First-principles data

Formula  Symmetry  experiment  Functional  Average volume per atom [A^3/atom]
KAl2Br7 (potassium aluminum bromide)  P21/c  volume 34.86 Å³/atom (diffraction)  r²SCAN+rVV10  33.1
Rh5Ir intermetallic  C2/m  -  r2SCAN meta-GGA  13.8